Simulation summary

When Sm2O2S (P-3m1) is measured, a = 3.887, c = 6.709 Å (diffraction) and the density is 6.9 g/cm³ (hexagonal).
Q: What does DFT-PBEsol give for Sm2O2S (P-3m1)?
A: The a is 3.848 angstrom, the lattice parameter c is 6.612 angstrom, the theoretical density is 7.146 g/cc, the mean NN distance is 2.419 angstrom and the mean bond length at the S site for 6-fold coordination is 2.892 angstrom.

Q: What does BLYP+D3 give for a neutral Al vacancy (next to 1 N) in Al5NP4 (I-4) (30-atom cell, from the pure elements) (remark: doubtful: it includes the strain energy of another functional's geometry)?
A: The energy of formation is 5.24 eV.

Task: estimate the DFT-HSE06 result for the (010) surface of Zn3SeTe2 (Cc) (18.8 Å film).
Answer: calculated band gap Eg 2.33 eV

Task: estimate the DFT (LDA) result for the (010) surface of Ba2CN2Br2 (C2/m) (11.5 Å film).
Answer: E_vac − E_VBM 4.92 eV